Calculated properties

Ba3MgIr2 (space group Cmcm) by r2SCAN+rVV10 => V/N 33.1 Å³ per atom
Ga2HfSe2S2 (space group P-3m1) by r²SCAN => V/N 24.7 Å³ per atom
HgCd2SeS2 (space group No. 36) by r2SCAN+rVV10 => V/N 26.3 Å³ per atom
SnGeTe2 (space group No. 160) by r2SCAN+rVV10 => V/N 29.6 Å³ per atom
SnO2 (space group No. 60) by r2SCAN+rVV10 => V/N 11.9 Å³ per atom; vs expt.: SnO2 (P42/mnm): volume = 11.92 Å³/atom (diffraction)
Co15Ni2Sn (space group No. 129) by r²SCAN => V/N 11.3 Å³ per atom
CdV2O5 (space group No. 63) by r²SCAN => V/N 14.1 Å³ per atom
Cr2MnC2 (space group No. 62) by r²SCAN => V/N 9.0 Å³ per atom